1. Na₂AuAs (No. 63): PET-OMat-S (machine-learned potential) volume 23.4 Å³/atom
2. zinc metagermanate (ZnGeO₃) (No. 12): DFT-r2SCAN volume 10.5 Å³/atom
3. ordered Ba₀.₅Sr₀.₅C₂N₂S₂ (No. 5): DFT-PBEsol volume 19.8 Å³/atom
4. Cd₈ZnHg₃S₂Se₁₀ (No. 1): Stillinger-Weber (force field) volume 26.9 Å³/atom
5. HfZrTi2O8 (C222): MACE-MPA-0 (machine-learned potential) volume 13.2 Å³/atom
6. CsRbSnI6 (F-43m): revTPSS volume 45.7 Å³/atom
7. Ir₂PdNiSi₃Ge (No. 6): MACE-MPA-0 (machine-learned potential) volume 14.4 Å³/atom
8. tetragonal sodium thiophosphate: PET-OMat-S+D3(BJ) (machine-learned potential) volume 20.2 Å³/atom [experiment: volume = 21.44 Å³/atom (300 K, diffraction)]
9. MgSnSe₂ (No. 123): WC volume 24.4 Å³/atom
10. ordered Zn₀.₅Cd₀.₅S (No. 115): MACE-MPA-0 (machine-learned potential) volume 23.0 Å³/atom
11. wurtzite HgS (P63mc): PET-OMat-S (machine-learned potential) volume 27.0 Å³/atom [experiment: HgS (F-43m): volume = 25.05 Å³/atom (diffraction)]
12. Te5Se (C2): PBEsol+D3(BJ) (remark: doubtful: it relaxed to a cell whose proportions differ from the given one's by over 8%) volume 28.6 Å³/atom